## CsAuS$_{2}$ (cesium gold sulfide) (space group P2/c, monoclinic)
DD-r2SCANH with spin-orbit coupling results
calculated E$_{gap}$: 2.6 eV

## 1T-hafnium disulfide
hybrid DFT (HSE06) results
calculated E$_{gap}$: 1.9 eV
expt.: band gap = 1.96 eV (indirect)

## WTe$_{2}$ (tungsten ditelluride) (space group P$\bar{3}$m1, trigonal)
hybrid DFT (HSE06) results
calculated E$_{gap}$: 1.4 eV
expt.: WTe2 (6-layer polytype, Pmn21): band gap = 0.03 eV (film, doped, 2 layers, 10 K, ARPES)

## ordered Rb0.5Li1.5O (space group C2/m)
hybrid DFT (HSE06) results
calculated E$_{gap}$: 4.7 eV

## chalcopyrite silver gallium selenide
hybrid DFT (HSE06) results
calculated E$_{gap}$: 1.4 eV
expt.: band gap = 1.83 eV (direct)

## LaMn$_{2}$PdO$_{6}$ (lanthanum manganese palladium oxide) (space group Immm, orthorhombic)
DFT (r2SCAN) results
calculated E$_{gap}$: 0.0 eV

## Na$_{3}$Mn$_{2}$Co$_{2}$P$_{4}$ (sodium manganese cobalt phosphide) (space group I4mm, tetragonal)
DFT (r2SCAN) results
calculated E$_{gap}$: 0.0 eV

## ScTi$_{6}$Ge (scandium titanium germanide) (space group P$\bar{6}$m2, hexagonal)
DFT (r2SCAN) results
calculated E$_{gap}$: 0.0 eV